First-principles data

formula & space group & case & theory & remark & result & expt. \\
\hline
ordered Sn0.25Ge0.75 & P-4m2, no. 115 & Pmm2 ordered phase & PBE & - & unit cell dimension a 4.229 Å; length of lattice vector c 6.014 Å; theoretical density 5.196 g/cc; ⟨dNN⟩ 2.566 Å & - \\
SrTi2ZrO6 & P4/mmm, no. 123 & P = 8 GPa & PBE & - & unit cell dimension a 3.852 Å; length of lattice vector c 7.636 Å; theoretical density 5.432 g/cc; ⟨dNN⟩ 2.058 Å; min. Sr–1NN distance 2.724 Å; distance from Sr to its farthest first-shell neighbor 2.851 Å & - \\
HfNbCN & P4/mmm, no. 123 & biaxially strained by +1.5% in the (001) plane & LDA & - & DOS within ~0.2 eV of EF 0.353 states/eV per atom; average vF 8.001 10⁵ m/s & - \\
MnZnO3 & R32, no. 155 & +3% equibiaxial strain in (0001), other strain components zero & PBEsol & doubtful & harmonic mean of the directional hole effective masses 5.244 mₑ; E(ε) − E(0) 24.47 meV per atom & - \\
GeBr4 & P21/c & at 2 GPa & rev-vdW-DF2 & - & cell volume per atom 29.2 Å^3/atom & GeBr4 (P21/c) at ambient pressure: volume 34.68 Å³/atom (93 K, diffraction) \\
NaTl-type LiCd & - & - & PBE+SOC & - & calculated band-gap energy 0.00 eV & - \\
LaAs & Fm-3m, no. 225 & at the lattice parameters of LaP & PET-OMAD-S (machine-learned potential) & without LO-TO splitting & maximum zone-center phonon frequency (no LO-TO splitting) 125 1/cm & - \\
4H-SiC & - & biaxially strained by +1.2% in the (0001) plane & PBE & - & cell volume per atom 10.7 Å^3/atom & unstrained SiC (R3m): volume 10.34 Å³/atom (diffraction) \\
Zr2MoN3 & P-3m1, no. 164 & - & PBE & doubtful: it includes the strain energy of another functional's geometry & formation energy from the elements -1.23 eV per atom & - \\
NaGaF4 & R-3m, no. 166 & - & LDA & doubtful & harmonic mean of the directional hole effective masses 3.521 mₑ & - \\
WS3 & Pm-3m, no. 221 & - & PBE+D3(BJ) & - & theoretical density 4.626 g/cc; ⟨dNN⟩ 2.325 Å; unit cell dimension a 4.649 Å; shortest interatomic distance involving W 2.325 Å & - \\
SnPbSeTe & Pmn21 & - & PBE & - & harmonic mean of the directional hole effective masses 0.214 mₑ & - \\
HfTiIr2Si4 & Pm, no. 6 & - & PBEsol & - & formation energy from the elements -0.55 eV per atom & - \\
ordered W0.5Mo0.5Se3 & P4/mmm, no. 123 & - & PBE & - & cell volume per atom 30.2 Å^3/atom & - \\
Pb3O2S & P-3m1, no. 164 & - & PBEsol & - & theoretical density 9.609 g/cc; ⟨dNN⟩ 2.654 Å; unit cell dimension a 3.817 Å; length of lattice vector c 9.388 Å; average nearest-neighbor distance at the 6-coordinate Pb site 2.709 Å & - \\
PtNiGe2 & Pmn21, no. 31 & applied [010]–[001] shear of +1.8% & PET-OMat-S (machine-learned potential) & - & E(ε) − E(0) 1.219 meV per atom; τ 1.415 GPa & - \\
HfVO4 & R-3m, no. 166 & - & PET-OMat-S (machine-learned potential) & - & elastic constant C44 169.8 GPa; Hill-averaged Poisson ratio 0.306; isotropic aggregate VP 7.037 km s⁻¹; polycrystalline shear wave velocity 3.717 km s⁻¹; ΘD (elastic) 572.4 K & - \\
SnBiSbTe4 & R3m & - & LDA & - & lowest ω_opt(Γ) (< 0 if imaginary) 35.48 1/cm & - \\
LaGa2 & P6/mmm, no. 191 & - & LDA & - & cell volume per atom 22.6 Å^3/atom & volume 23.72 Å³/atom (293 K, diffraction) \\
Pd & Fm-3m, no. 225 & - & EAM (force field) & - & compression modulus 195 GPa & bulk modulus 182 GPa (293 K) \\
Mg2CdZn3O6 & Pmmm & -1.6% biaxial strain in the (001) plane & PBEsol & - & E(ε) − E(0) 5.340 meV per atom; average in-plane stress (tensile positive) -5.052 GPa & - \\
gamma-Si3N4 & - & biaxially strained by -1.6% in the (001) plane & GFN1-xTB (tight binding) & - & cell volume per atom 8.8 Å^3/atom & unstrained Si3N4 (P63/m): volume 10.39 Å³/atom (150 K, diffraction) \\
InCuS & Cmme, no. 67 & - & LDA & - & DOS within ~0.4 eV of EF 0.240 states/eV per atom & - \\
Sn2Ge2C & Cm, no. 8 & - & r2SCAN & - & cell volume per atom 21.9 Å^3/atom & - \\
GaAlO3 & Cm, no. 8 & biaxially strained by +1.5% in the (001) plane & PBE+D4 & - & calculated lowest direct bandgap 3.066 eV & GaAlO3 (alloy, R-3c): band gap 6.45 eV (film, XPS energy-loss onset) \\
CdCl2 & Ibam, no. 72 & - & PBE+D3(BJ) & - & average electron effective mass 0.43 mₑ & - \\
ordered Si0.5Sn0.5 & Pmma, no. 51 & biaxially strained by -1.5% in the (001) plane & RPBE & doubtful & DOS within ~0.2 eV of EF 0.083 states/eV per atom & - \\
Cd2OTe & P3m1, no. 156 & - & RPBE & - & cell volume per atom 26.3 Å^3/atom & - \\
HfWN2 & P-3m1 & - & PBEsol & - & theoretical density 15.12 g/cc; ⟨dNN⟩ 2.206 Å; unit cell dimension a 2.910 Å; length of lattice vector c 5.849 Å; average nearest-neighbor distance at the 6-coordinate W site 2.185 Å & - \\
HfZr3AlN3 & P-6m2, no. 187 & - & optB88-vdW & - & DOS within ~0.4 eV of EF 0.262 states/eV per atom & - \\
InGa2AlS6 & R3, no. 146 & - & MACE-MPA-0 (machine-learned potential) & - & elastic constant C44 16.37 GPa & - \\
Ni3AgN & Pm-3m, no. 221 & - & HSE03 & - & calculated band-gap energy 0.00 eV & - \\